formula & space group & case & functional & remark & result & measured \\
\hline
C3 Hf3 N2 V2 & I4/mmm, tetragonal & - & PBEsol & - & formation energy per atom -1.1 eV per atom & - \\
ordered W0.75Mo0.25O3 & I4mm, tetragonal & +2% (110) biaxial strain, out-of-plane dimension fixed & evGW0@PBEsol & - & calculated band gap E_g 1.4 eV & - \\
Hf3Ir5 & Pbam & - & r2SCAN & - & formation energy per atom -0.9 eV per atom & - \\
In1 Mn1 Ni1 Rh1 & Pmmm, orthorhombic & - & PBEsol & - & average volume per atom 14 Å^3/atom & - \\
Al1 Ba2 Nb1 O6 & Fm-3m, cubic & (111) biaxial strain, ε = +1% & mBEEF & doubtful: the result may have an error that comes from the set-up or the analysis & effective mass of electrons 1.17 m₀ & - \\
Cu2 Se3 Si1 & Cc, monoclinic & (010) biaxial strain, ε = -2.4% & r2SCAN & - & unit-cell edge length a 6.517 angstrom; lattice parameter b 11.95 angstrom; cell length c 6.520 angstrom; calculated density 5.405 g/cm3; average nearest-neighbor distance 2.305 angstrom; shortest bond length from Cu to its first coordination sphere 2.363 angstrom & Cu2 Se3 Si1 (Cc): a = 6.669, b = 11.797, c = 6.633 Å (single crystal, single-crystal X-ray diffraction, on the paper's own axes); unstrained Cu2 Se3 Si1 (β, monoclinic, Cc): density 5.15 g/cm³ \\
CdZnTe2 & R3m & -3% biaxial strain in the (0001) plane, other dimensions held & PBEsol & without LO-TO splitting & highest optical phonon frequency at Γ 192 cm-1 & - \\
Mg4Pd3Cu & Cmmm & - & r2SCAN & - & formation energy per atom -0.6 eV per atom & - \\
Ga1 Pb1 Pt4 Y2 & P312, trigonal & - & BEEF-vdW & doubtful: it includes the strain energy of another functional's geometry & configurational energy (P-3m1 ordering taken as zero) -16.55 meV atom⁻¹ & - \\
Ge4 Ni3 Y2 Zn1 & P-4m2, tetragonal & at 16 gigapascals & r2SCAN+rVV10 & - & average volume per atom 15 Å^3/atom & - \\
chalcopyrite CuGaS2 & - & under uniaxial strain of -3% in the [110] direction, other dimensions fixed & GLLB-SC & - & effective mass of electrons 0.19 m₀ & unstrained CuGaS2 (I-42d): electron mass 0.13 m_e (phase-shift-difference) \\
Br5 Mn1 Sc1 & C2/c, monoclinic & - & HSE06 & - & net magnetic moment μ 0.7 Bohr magnetons per atom & - \\
Mo5Ru & P4/mmm & - & BEEF-vdW & doubtful: it includes the strain energy of another functional's geometry & formation energy per atom 0.1 eV per atom & - \\
BaSrRhH5 & Imm2 & - & LDA & doubtful & reciprocal of the direction-averaged inverse hole effective mass 1.249 m₀ & - \\
Cr1 Nb1 O6 Sr2 & Fm-3m, cubic & FM state & HSE06 & doubtful: it includes the strain energy of another functional's geometry & formation energy per atom -3.0 eV per atom & - \\
Pt1 Se6 Sn1 Ti1 & P312, trigonal & at 8 gigapascals & SCAN+rVV10 & - & average volume per atom 21 Å^3/atom & - \\
B6 Ca1 & Pm-3m, cubic & - & rSCAN & doubtful: it includes the strain energy of another functional's geometry & formation energy per atom -0.5 eV per atom & formation enthalpy -28.6 kcal/mol (298 K) \\
Al1 Li1 Se4 Sn1 & I-4, tetragonal & - & EV93 & - & one-third of the trace of the high-frequency dielectric tensor 5.441; optical absorption threshold at 10 per micron 2.583 eV; R at 589 nm 22.22 %; refractive index at a wavelength of 589 nm 2.784; extinction coefficient at 589 nm 0.001; refractive index at a wavelength of 193 nm 2.020 & - \\
ordered Sn0.5Ge0.5O2 & I-4, tetragonal & - & HSE06 & doubtful: two programs disagree under PBEsol & cell length c 7.920 angstrom & - \\
Hf1 Mg2 Pb1 & P4/mmm, tetragonal & +6.75% [100]/[001] shear strain & HSE06 & - & calculated band gap E_g 0.0 eV & - \\
Cs2LiNF6 & Fm-3m & at 9 GPa & GW (G0W0 from PBEsol) & - & calculated direct band gap 5.298 eV & - \\
Cr1 Hf1 N4 Zr2 & C2, monoclinic & - & PBEsol & - & formation energy per atom -1.5 eV per atom & - \\
Fe7 Ni1 & Cmmm, orthorhombic & - & EAM (force field) & without LO-TO splitting & highest optical phonon frequency at Γ 403 cm-1 & - \\
Al1 Pd2 Sn1 & P21/c, monoclinic & under uniaxial strain of -2.4% in the [001] direction, other dimensions fixed & HSE06 & - & stress along the uniaxial loading direction (positive for tension) -4.893 GPa & - \\